Computed values

Al4SbAs3 (space group P-43m), P substituting for Sb, 1 in 4 by optB86b-vdW → calculated widest gap near the Fermi level 0.956 eV, calculated gap between filled and empty levels 0.956 eV
hexagonal ordered W₀.₅Mo₀.₅SSe (space group No. 187) by HSE06@PBE → calculated widest gap near the Fermi level 0.963 eV, calculated gap between filled and empty levels 0.963 eV [expt.: W0.5Mo0.5SSe (alloy, P63/mmc): optical gap = 1.74 eV (nanostructure, UV-Vis absorbance)]
hexagonal GaSe (space group No. 187), neutral selenium vacancy defect (Vac_{Se}) (site 1 of 2), 32-atom simulation cell by HSE06@PBE (remark: doubtful) → calculated widest gap near the Fermi level 0.664 eV [expt.: undoped GaSe (layered bulk, P-6m2): band gap = 2.1 eV (photoluminescence)]
tetragonal BiGa₂Se₄ (space group No. 126) by r²SCAN → calculated widest gap near the Fermi level 2.367 eV, calculated gap between filled and empty levels 2.367 eV
tetragonal MoCaBa₂O₆ (space group No. 87), neutral barium vacancy defect (Vac_{Ba}), 30-atom simulation cell by HSE06 → calculated widest gap near the Fermi level 1.714 eV, calculated gap between filled and empty levels 1.472 eV, net spin moment of the cell 2 μB, largest spin moment on one atom 0.706 μB
Mg3CdS4 (space group R3m), In substituting for Cd, under -1.5% of biaxial strain in the (111) plane, 1 in 4 by WC → calculated widest gap near the Fermi level 2.087 eV, calculated gap between filled and empty levels 0.000 eV
Pb2STe (space group R-3m), neutral Te vacancy, 28-atom cell by HSE06@PBE → calculated widest gap near the Fermi level 0.412 eV, calculated gap between filled and empty levels 0.402 eV
MgZnO2 (space group P3m1), N substituting for O (site 4 of 6), 5.56% N by PBEsol (remark: doubtful: the moment doesn't fit the electron count, so bands are partly filled on this k-mesh) → calculated widest gap near the Fermi level 1.074 eV, calculated gap between filled and empty levels 0.000 eV [expt.: Mg0.5Zn0.5O (alloy): band gap = 4.5 eV (film)]
monoclinic Al₃PSb₂ (space group No. 8) by revPBE+D3(BJ) → calculated widest gap near the Fermi level 0.877 eV, calculated gap between filled and empty levels 0.877 eV
rhombohedral YNaS₂ (space group No. 166), neutral yttrium vacancy defect (Vac_{Y}), 28-atom simulation cell by HSE06 → calculated widest gap near the Fermi level 2.655 eV, calculated gap between filled and empty levels 0.000 eV, net spin moment of the cell 3 μB, largest spin moment on one atom 0.286 μB [expt.: YNaS2 (R-3m): band gap = 4.01 eV (doped, band edge in photoluminescence excitation)]
monoclinic ordered Sn₀.₂₅Ge₀.₇₅S₀.₅Se₀.₅ (space group No. 6), neutral germanium on the sulfur site (Ge_{S}) (next to 1 Ge and 2 Sn), 32-atom simulation cell by PBE0@PBE (remark: doubtful) → calculated widest gap near the Fermi level 1.012 eV
LiYS2 (space group R-3m), neutral Li vacancy, 28-atom cell by PW91 → calculated widest gap near the Fermi level 2.041 eV, calculated gap between filled and empty levels 0.000 eV
rhombohedral ordered In₀.₅Ga₀.₂₅Al₀.₂₅P (space group No. 160), neutral aluminum on the indium site (Al_{In}) (site 2 of 2), 32-atom simulation cell by PBEsol → calculated widest gap near the Fermi level 0.907 eV, calculated gap between filled and empty levels 0.907 eV [expt.: undoped In0.5Ga0.25Al0.25P (alloy, F-43m): band gap = 2.25 eV (disordered alloy, at direct-indirect crossover composition)]
InGaAlAs3 (space group Pmm2), neutral Ga vacancy, 24-atom cell by r²SCAN → calculated widest gap near the Fermi level 0.737 eV, calculated gap between filled and empty levels 0.000 eV
cubic Mg₂SiO₄ (space group No. 227) by r²SCANh → calculated widest gap near the Fermi level 6.529 eV, calculated gap between filled and empty levels 6.529 eV [expt.: Mg2SiO4 (forsterite, Pnma): band gap = 7.8 eV]
rhombohedral SnZrGeSi₃N₈ (space group No. 160) by r²SCAN → calculated widest gap near the Fermi level 1.406 eV, calculated gap between filled and empty levels 1.406 eV